Calculations on GaBP2 (P3m1, no. 156) with DFT (PBEsol) yield a heat of formation of -0.16 eV atom⁻¹.
Calculations on LaAuAl (P63/mmc, no. 194) with SevenNet-l3i5 (machine-learned potential) yield a minimum optical phonon frequency ω_min at the Γ point (imaginary modes negative) of 43.43 cm⁻¹.
With HSE06@PBE, we obtain for Na2TaNbO6 (P4/mmm, no. 123) (+2.25% shear strain between [001] and [100]) a computed E_g^dir of 3.879 eV.
Calculations on GeSi5C6 (P3m1, no. 156) with DFT (PBE) yield a heat of formation of -0.15 eV atom⁻¹.
With DFT (PBE), we obtain for Au2AgSn (P-6m2, no. 187) (+1% biaxial strain in the (0001) plane) a near-Fermi-level density of states (DOS, window half-width ≈ 0.2 eV) of 0.482 states/eV per atom.
Calculations on Ta3VO8 (P2/m, no. 10) (+1% biaxial strain in the (001) plane) with r2SCAN meta-GGA (remark: doubtful) yield a mean atomic volume of 11.7 Å³/atom.
Calculations on PdPb2 (I4/mcm, no. 140) (+3% biaxial strain in the (001) plane) with PET-OMat-S (machine-learned potential) yield an E_strained − E_unstrained of 8.175 meV per atom and an average in-plane stress (σ_xx + σ_yy)/2 (tensile > 0) of 1.697 GPa.
With DFT (PBE), we obtain for CdTiNSb (P3m1, no. 156) a unit-cell edge length a of 4.126 Å, a cell length c of 6.343 Å, a ρ of 5.257 g cm⁻³ and an avg. NN distance r_NN of 2.166 Å.
As measured, Li2TeO4 (P4122) has a volume of 10.82 Å³/atom (diffraction). Calculations on Li2TeO4 (Cmcm, no. 63) with DFT (PBEsol) yield a mean atomic volume of 11.9 Å³/atom.
Calculations on CePd2Ga2 (P4/nmm) with DFT (PBEsol) (remark: doubtful: the average over energy may be far from the value at the Fermi level itself, and can even change the other way) yield a near-Fermi-level density of states (DOS, window half-width ≈ 0.2 eV) of 1.624 states/eV per atom.
With PET-OMAD-S (machine-learned potential), we obtain for Hf2SiGe (Pmmm) a minimum optical phonon frequency ω_min at the Γ point (imaginary modes negative) of 82.75 cm⁻¹.
With PBE+U, we obtain for RbNiNb2O7 (Pmc21, no. 26) a mean atomic volume of 14.2 Å³/atom.
When Si0.5Ge0.5 (alloy, amorphous) is measured, the optical gap is 1.45 eV (film, hydrogenated a-Si,Ge:H, about 50 at.% Ge, glow discharge, Tauc plot). Calculations on SiGe (P-6m2, no. 187) (-1% uniaxial strain along [11-20]) with revPBE yield a computed band gap E_g of 0.35 eV.
When FeTa2O6 (P42/mnm) is measured, the volume is 11.52 Å³/atom (diffraction). With r2SCAN meta-GGA, we obtain for FeTa2O6 (P42/mnm) (spins alternating (001) planes) a mean atomic volume of 11.6 Å³/atom.
With r2SCAN meta-GGA, we obtain for YInN2 (P-4m2, no. 115) a computed E_g^dir of 1.859 eV.
Calculations on CsKCl2 (Cmcm, no. 63) with DFT (PBEsol) yield a v_t (polycrystal) of 1.357 km/s and a Debye temperature derived from elastic moduli of 139.3 K.
Calculations on a freestanding sheet of P2Se3 (+2% uniaxial strain in its plane, at right angles to a shortest lattice vector, other dimensions held) with HSEsol yield an electron affinity of 3.36 eV.
Calculations on SnGeSb4Se8 (P1, no. 1) with DFT (PBE) (remark: doubtful: the gap is so narrow that the bands may be crossed or inverted) yield a computed band gap E_g of 0.11 eV.
Experiment gives unstrained S (Fddd) a band gap of 2.65 eV (direct). With r²SCAN+D3(BJ), we obtain for S (P3221, no. 154) (+0.75% biaxial strain in the (0001) plane) a computed band gap E_g of 2.28 eV.
With SevenNet-0 (machine-learned potential), we obtain for LiAgH2O2 (Pma2, no. 28) (remark: doubtful: it relaxed to a cell whose proportions differ from the given one's by over 8%) a VRH shear modulus G of 15.25 GPa, a VRH Young's modulus of 38.83 GPa, a Poisson's ratio from the Hill-averaged bulk and shear moduli of 0.273, a longitudinal wave speed c_L in a polycrystal of 3.519 km/s, a v_t (polycrystal) of 1.966 km/s and a Debye temperature derived from elastic moduli of 298.1 K.
Calculations on cubic Rb3Bi (Fm-3m) (+1.6% uniaxial strain along [110]) with r2SCAN meta-GGA yield an E_strained − E_unstrained of 0.494 meV per atom and a σ (uniaxial, tension positive) of 0.221 GPa.
Calculations on Ge5SiN8 (F-43m, no. 216) with PET-MAD-S 1.6+D3(BJ) (machine-learned potential) (remark: without LO-TO splitting) yield a highest-frequency Γ mode without LO–TO splitting of 894 cm⁻¹.
With GFN1-xTB (tight binding), we obtain for SnSi5Ge6 (Pm, no. 6) (+1.6% uniaxial strain along [100]) (remark: doubtful: the gap is so narrow that the bands may be inverted) a hole effective mass m_h* harmonically averaged over directions of 0.153 mₑ.
Calculations on L12 Fe3Ni (-0.5% uniaxial strain along [001]) with WC yield a net magnetization of 1.42 μ_B/atom.
Calculations on In2YAl3N6 (Cm, no. 8) (-0.5% biaxial strain in the (001) plane) with DFT (PBEsol) yield a first-shell Y bond distance (max.) of 2.219 Å and a strain component in the direction normal to (001) of 0.466 %.
Calculations on TaMo5N6 (C2/m, no. 12) (+2.4% uniaxial strain along [010]) with PET-MAD-S 1.6 (machine-learned potential) yield a mean atomic volume of 10.2 Å³/atom.
With r2SCAN meta-GGA, we obtain for SbTaCl8 (P2/m) (remark: doubtful: it includes the strain energy of another functional's geometry) a heat of formation of -1.23 eV atom⁻¹.
With rSCAN, we obtain for alpha-GeTe a conduction-band effective mass of 0.20 mₑ.
Calculations on Ga3PAs2 (I-4m2) (on the lattice of In3PAs2) with GFN1-xTB (tight binding) yield a VRH shear modulus G of 24.11 GPa, a VRH Young's modulus of 55.62 GPa, an elastic constant C11 of 60.91 GPa, an elastic constant C12 of 6.75 GPa, an elastic constant C13 of 12.66 GPa and an elastic constant C33 of 54.85 GPa.
With PBE+D3(BJ), we obtain for Mo2SeTe3 (P3m1, no. 156) a mean atomic volume of 23.0 Å³/atom.
With DFT (PBE), we obtain for a sheet of CuTe (+0.5% biaxial strain in its plane) a near-Fermi-level density of states (DOS, window half-width ≈ 0.2 eV) of 0.325 states/eV per atom.
With HSE06 hybrid DFT, we obtain for Mn3S2Te (P3m1, no. 156) (on the lattice of Cd3S2Te) a net magnetization of 2.50 μ_B/atom.